DFT results

C8 Ge1 Si7 (R3m, no. 160) by DFT-r2SCAN -> mean atomic volume 10.7 Å³ per atom
Ga3 Hf4 N3 Y2 (Cmcm, no. 63) by DFT-r2SCAN -> mean atomic volume 16.4 Å³ per atom
Ba6 O25 Sr4 V6 (P3, no. 143) by DFT-r2SCAN -> mean atomic volume 17.1 Å³ per atom
O5 Ta1 V1 (P21/c, no. 14) by r²SCAN+U+rVV10 -> mean atomic volume 11.0 Å³ per atom; vs expt.: O5 Ta1 V1 (Pnma): volume = 16.19 Å³/atom (diffraction)